DFT results

DFT-HSE06 run on Ti2RuSi2 (space group Immm, #71), under biaxial strain of +1.6% in the (001) plane finished: volume = 14.8 Å³/atom
MACE-MPA-0+D3(BJ) (machine-learned potential) run on iron dioxide (space group P42nm, #102), +1.6% [100] uniaxial strain finished: volume = 10.4 Å³/atom; vs experimental value: unstrained FeO2 (P1): volume = 14.21 Å³/atom (diffraction)
DFT-HSE06 run on Zn4SSe3 (space group P3m1, #156), at p = 6 GPa finished: volume = 20.7 Å³/atom
BEEF-vdW run on CoIn2 (space group P4/mmm, #123) finished: volume = 20.2 Å³/atom; vs experimental value: CoIn2 (Fddd): volume = 18.46 Å³/atom (diffraction)
r2SCAN+D3(BJ) run on Li3Ag (space group Cmmm, #65) finished: volume = 16.1 Å³/atom
vdW-DF-cx run on NaAlBiH (space group P63mc, #186) finished: volume = 23.4 Å³/atom
MS0 run on C (space group Fd-3m) finished: volume = 5.6 Å³/atom; vs experimental value: volume = 5.67 Å³/atom (323 K, diffraction)
WC run on LiRuIn2 (space group Fm-3m, #225) finished: volume = 16.7 Å³/atom; vs experimental value: volume = 16.69 Å³/atom (diffraction)
AM05 run on K2NaN9 (space group C2/m) finished: volume = 19.1 Å³/atom
DFT-PBEsol run on yttrium sesquioxide (space group C2/m, #12) finished: volume = 13.3 Å³/atom; vs experimental value: Y2O3 (Ia-3): volume = 14.87 Å³/atom (diffraction)
MACE-MPA-0 (machine-learned potential) run on Rb2AsPS4 (space group P1, #1) finished: volume = 32.6 Å³/atom
PET-MAD-S 1.6 (machine-learned potential) run on In3BN2As2 (space group Cm, #8) finished: volume = 18.1 Å³/atom
MACE-MPA-0 (machine-learned potential) run on Zn3Sn3Sb4P2 (space group Cm, #8) finished: volume = 28.7 Å³/atom
DFT-PBEsol run on RuCoNiAl3 (space group P4mm, #99), under biaxial strain of +2% in the (110) plane finished: volume = 12.5 Å³/atom
r2SCAN+D3(BJ) run on Mg2Al2O5 (space group Ima2, #46) finished: volume = 9.5 Å³/atom
DFT-HSE06 run on V3Mo3Si2 (space group R32) finished: volume = 13.4 Å³/atom
DFT-HSE06 run on NaScSe2 (space group P-3m1, #164) finished: volume = 23.3 Å³/atom
TPSS run on LiLaAg2 (space group R-3m, #166) finished: volume = 23.0 Å³/atom
DFT-r2SCAN run on MgAgCl3 (space group P-31m, #162) finished: volume = 23.2 Å³/atom
DFT-PBEsol run on infinite-layer LaNiO2, under biaxial strain of -1% in the (100) plane finished: volume = 12.5 Å³/atom
DFT-r2SCAN run on SiGe7 (space group P-4m2, #115) finished: volume = 22.4 Å³/atom
DFT-r2SCAN run on ScGe2SbSe2S3 (space group Cm, #8) finished: volume = 24.5 Å³/atom
vdW-DF2 run on titanium monoaluminide (space group Fd-3m, #227) finished: volume = 16.9 Å³/atom
PET-OMat-S (machine-learned potential) run on MnRuPtAl (space group F-43m, #216) finished: volume = 14.0 Å³/atom
DFT-PBEsol run on Fe2CoNi (space group F222, #22) finished: volume = 10.8 Å³/atom
rMS-RPBEl run on BaLaZn2Ga2 (space group P-3m1) finished: volume = 25.8 Å³/atom
TM run on Y2NBi (space group P4/nmm, #129), under biaxial strain of +2% in the (110) plane finished: volume = 23.8 Å³/atom
DFT (LDA) run on alpha-ditantalum carbide finished: volume = 13.3 Å³/atom; vs experimental value: volume = 13.77 Å³/atom (293 K, diffraction)
rev-vdW-DF2 run on Cs2NaIrCl6 (space group Fm-3m, #225), +1.6% [110] uniaxial strain finished: volume = 27.6 Å³/atom
MS1 run on CsAg2Cl3 (space group Immm, #71) finished: volume = 29.5 Å³/atom
DFT (LDA) run on Hg2SSe (space group R3m) finished: volume = 26.4 Å³/atom
HSE06+D3(BJ) run on Ti3S2Se4 (space group P-3m1) finished: volume = 19.4 Å³/atom